Calculated properties

r²SCAN gives the Co$_7$InN$_2$ (1 0 0) surface (Fm$\bar{3}$m, no. 225) a surface energy of 1.5 J/m². r²SCAN gives NaVO$_2$ (R$\bar{3}$m, no. 166) (remark: the magnetic order is undecided) a largest atomic moment of 1.46 μB and a magnetisation of 0.00 T. In the lab, NaVO2 (C2/m) shows an ordered moment of 0.98 μB (powder, for V). r²SCAN predicts that interstitial Cl in Ni3B (Pnma) (remark: with one B atom pushed out of its site, with the framework broken) has a binding energy of one added Cl atom of -3.55 eV. the study of a defect in HSE06 (with r2SCAN+rVV10's lattice and size correction) gives vanadium at the cadmium position in Cd$_3$Te$_2$Se (Cc, no. 9) a defect's donor level by HSE06, below the conduction-band bottom of 0.76 eV and a defect's deepest level by HSE06, from the nearer band edge of 0.70 eV. r²SCAN gives LaPd$_5$P$_2$ (Immm, no. 71) a net magnetic moment of 0.0 μB per atom. r2SCAN+rVV10 gives Ra$_4$Sb$_4$Se$_{11}$ (Pnnm, no. 58) a formation energy of -1.2 eV per atom. r²SCAN predicts that a neutral V$_{\mathrm{Be}}$ center in Be$_2$PN$_3$ (Cmc2$_1$, no. 36) has a change of the net moment by a vacancy of 2 μB. r²SCAN predicts that perovskite CaFeO$_3$ (Pnma, no. 62) has an elongation of the equilibrium shape of 1.04, a flatness of the equilibrium shape of 1.01, a mean surface energy of the equilibrium shape of 1.006 J/m², a formation energy of a 5 nm particle of -2.189 eV per atom and a sphericity of the equilibrium shape of 0.92. r²SCAN predicts that Ba$_4$Cu$_{40}$P$_{16}$N (P1, no. 1) (non-spin-polarized) has a formation energy of -0.2 eV per atom. r²SCAN predicts that Fe$_2$MnAl (I4/mmm, no. 139) has a volume of 13 Å³ per atom. r2SCAN, from the Fermi surface predicts that CoCu$_3$Al$_4$ (Im$\bar{3}$m, no. 229) has a mean plasma frequency of 5.81 eV. r2SCAN+rVV10 gives Zn$_2$Sn$_2$Sb$_3$As (C2, no. 5) a density of 5.70 g/cm³, an energy above competing phases of 11 meV/atom and a cohesive energy of 2.83 eV/atom. r2SCAN+rVV10 gives Cu$_2$SiTeS$_2$ (Imm2, no. 44) a formation energy of -0.4 eV per atom. RPBE gives the A15 V$_3$Pd (1 0 0) surface (Pm$\bar{3}$n, no. 223) an adsorption energy of H by RPBE of -0.778 eV. r²SCAN predicts that HfTaN (P3m1) has a formation energy of -1.2 eV per atom. PET-MAD predicts that TiPd$_4$In$_3$ (I4/mmm, no. 139) (temperature: 1200) has a difference between the largest and the smallest expansion along the cell's axes, from 300 K to 1200 K, in dynamics under a universal potential of 6.5 10⁻⁶/K. r²SCAN predicts that the FeCoP (2 1 0) surface (Pnma, no. 62) has an adsorption energy of H by r2SCAN of -0.65 eV, an adsorption energy of CH3 by r2SCAN of 0.55 eV and an adsorption energy of H less that of CH3 by r2SCAN of -1.20 eV. r²SCAN predicts that the Zr$_3$Sn$_4$Sb$_2$ (0 1 0) surface (C2, no. 5) has a surface energy of 1.0 J/m². the study of a defect (r2SCAN, against HSE06's band edges) predicts that a Cl$_{\mathrm{i}}$ center in Cu$_2$In$_2$SeS$_3$ (C2, no. 5) has a defect's formation energy in mid-gap, under the growth that favours it of 2.65 eV and an interstitial's formation energy in mid-gap, from its element of 1.33 eV. r²SCAN gives a (20-21)-oriented surface of Al3Pd2Sm (P6/mmm) a work function of 4.0 eV. r²SCAN predicts that Th$_6$MnTl$_2$ (P$\bar{6}$2m, no. 189) has a density of 11.73 g/cm³, an energy above competing phases of 39 meV/atom, a cohesive energy of 4.86 eV/atom and a states at Fermi level of 0.94 per eV per atom. r2SCAN+rVV10 predicts that Ho$_2$MgTe$_4$ (Fd$\bar{3}$m, no. 227) has a density of 5.99 g/cm³ and an energy above competing phases of 12 meV/atom. r²SCAN gives Nb$_2$CBi$_2$ (R$\bar{3}$m, no. 166) a net magnetic moment of 0.0 μB per atom. HSE predicts that KNaBi$_2$Ti$_4$O$_{12}$ (R3, no. 146) has a computed band gap of 4.2 eV.